Computed values

According to r2SCAN0+SOC, ordered Ba0.5Ca0.5F [C2/m] has a cell volume per atom of 26 Å³/atom.
According to r2SCAN, 3R β-CuCNS has a lattice parameter a of 3.788 Å, a c-axis lattice parameter of 16.38 Å, a crystal density of 2.977 g/cm^3, an average nearest-neighbor distance ⟨dNN⟩ of 1.469 Å, a minimum first-shell distance around S of 1.661 Å and a distance from sulfur to the furthest atom in its first coordination sphere of 1.661 Å. Measurements on it find a = 3.857, c = 16.449 Å (3-layer polytype, powder X-ray diffraction). Measurements on CuCNS (phase not stated) find a density of 2843 kg/m³ (298 K).
At the PBEsol+DMFT level, C2 Ge1 Si1 Ti4 [P-6m2] shows a maximum long-time d-shell magnetic moment in the paramagnetic phase of 0.083 μB, a maximum instantaneous local moment of a d shell of 1.564 μB and a m*/m_band of 1.101.
According to r2SCAN-L, FePt [P4/mmm] (on the lattice of TaPt) has a theoretical electronic band gap of 0.0 eV.
At the r2SCAN level, Hg3MgS2Se2 [Cmm2] shows a crystal density of 6.555 g/cm^3, an average nearest-neighbor distance ⟨dNN⟩ of 2.536 Å, a lattice parameter a of 8.457 Å, a b-axis lattice constant of 8.485 Å, a c-axis lattice parameter of 5.989 Å and an average of the 4 shortest interatomic distances from the Mg site of 2.520 Å.
According to r2SCAN, chalcopyrite-type BeSiP2 (remark: without LO-TO splitting) has an ω_max(Γ) of 593 cm⁻¹.
According to SG4, Al1 In2 O6 Sc1 [C2/m] has a directionally averaged hole effective mass (harmonic mean) of 1.226 mₑ.
According to r2SCAN+rVV10, 1T-CrS2 has a total magnetic moment per atom of 0.7 μB per atom.
According to r2SCAN, Ga2 Li2 Se3 Te1 [C2] has a ΔHf of -1.0 eV atom⁻¹.
At the GFN1-xTB (tight binding) level, Mo1 S3 Se5 W3 [P3m1] (ε_biax = +2% in the (0001) plane, all other strains zero) (remark: doubtful: it relaxed to a cell whose proportions differ from the given one's by over 8%) shows a theoretical minimum direct energy gap of 0.707 eV.
At the HSE06 level, cubic CsGeBr3 [Pm-3m] shows a ΔHf of -1.2 eV atom⁻¹.
According to PBEsol, N1 W2 [Pmmn] has a ΔHf of -0.3 eV atom⁻¹. Experiment gives N1 W2 (Fm-3m) a formation enthalpy of -17.2 kcal/mol (298 K).
According to PBEsol, ordered Hf0.5Zr1.5Ni [P4mm] has a cell volume per atom of 18 Å³/atom.
According to PBEsol, MgBeGe2P4 [I-4] (-1.2% biaxial strain in the (001) plane) has a lowest Γ-point phonon frequency excluding acoustic modes (imaginary reported as negative) of 106.4 cm⁻¹.
According to r2SCAN, Ca3 F8 Pb1 [Pm-3m] has a ΔHf of -3.8 eV atom⁻¹.
At the OFR2 level, Au2InGaTe4 [I-42m] shows a ΔHf of -0.2 eV atom⁻¹.
At the r2SCAN level, YTi2Rh3 [P4/mmm] shows a theoretical electronic band gap of 0.0 eV.
At the rVV10 level, Ga2 In2 S3 Se1 [Cm] shows a lowest Γ-point phonon frequency excluding acoustic modes (imaginary reported as negative) of 50.87 cm⁻¹.
At the PBEsol level, C6 Hf1 Si2 Ti3 [P3m1] (-0.75% equibiaxial strain in (0001)) shows a cell volume per atom of 12 Å³/atom.
At the HSE06+BSE level, BiAlO3 [R-3] shows a lowest direct exciton binding energy of 0.649 eV, an optical gap (lowest bright exciton) of 3.812 eV and a BSE refractive index at 589 nm of 2.215.
According to r2SCAN, α-GeTe [R3m] has a lattice parameter a of 4.187 Å, a c-axis lattice parameter of 11.06 Å, a crystal density of 5.941 g/cm^3, an average nearest-neighbor distance ⟨dNN⟩ of 2.814 Å, a minimum first-shell distance around Te of 2.814 Å and a distance from tellurium to the furthest atom in its first coordination sphere of 3.299 Å. Experimentally, GeTe (R3m) has a = 4.173, c = 10.691 Å (300 K, diffraction) and a density of 6.2 g/cm³ (rhombohedral, low-temperature, experimental density).
At the rVV10 level, Hf1 S6 Ti2 [R-3] (at the lattice parameters of HfZr2S6) (remark: doubtful: the cells may differ in a second way, such as a distortion that only some of them made, so their differences needn't come from the stated change; without LO-TO splitting) shows an ω_max(Γ) of 318 cm⁻¹.
According to PBEsol, RuRh2In3 [P4/mmm] has a N(E) within ~0.4 eV of EF of 0.451 states/eV per atom and an ω_max(Γ) of the simulation cell of 220.5 cm⁻¹.
At the PBEsol level, Al7 As5 P2 [R3m] shows a directionally averaged hole effective mass (harmonic mean) of 0.284 mₑ, a G_VRH of 41.26 GPa, a VRH Young's modulus of 104.8 GPa, an elastic tensor component C11 of 139.2 GPa and an elastic tensor component C12 of 48.94 GPa.